Simulation summary

We ran PET-OMat-S (machine-learned potential) on hcp Co [P63/mmc] (at 5 GPa) (remark: without LO-TO splitting) and found that its highest optical phonon frequency at Γ is 339 cm-1.
When As3Sb [Pm] is calculated with PBEsol (remark: without LO-TO splitting), the highest optical phonon frequency at Γ is 215 cm-1.
We ran PET-OMat-S (machine-learned potential) on HNiSnSr [P4/nmm, tetragonal] (remark: without LO-TO splitting) and found that its highest optical phonon frequency at Γ is 807 cm-1.
When ZrGeO4 [P-4m2] is calculated with SevenNet-l3i5 (machine-learned potential) (remark: without LO-TO splitting), the highest optical phonon frequency at Γ is 702 cm-1. Experiment gives ZrGeO4 (I41/a) a highest zone-centre phonon of 802 cm⁻¹ (powder, Raman spectroscopy).
We ran PET-OMat-S (machine-learned potential) on BeS3SeZn3 [P3m1, trigonal] (remark: without LO-TO splitting) and found that its highest optical phonon frequency at Γ is 519 cm-1.
When O7Sb2Si [P63/m, hexagonal] is calculated with MACE-MPA-0 (machine-learned potential) (remark: without LO-TO splitting), the highest optical phonon frequency at Γ is 910 cm-1.
We ran rSCAN on β-brass (CuZn) [Pm-3m, cubic] (remark: without LO-TO splitting) and found that its highest optical phonon frequency at Γ is 205 cm-1.
We ran PBE+D3 on zinc-blende HgSe [F-43m] (remark: without LO-TO splitting) and found that its highest optical phonon frequency at Γ is 126 cm-1. As measured, it has a highest zone-centre phonon of 132 cm⁻¹ (far-infrared reflectivity).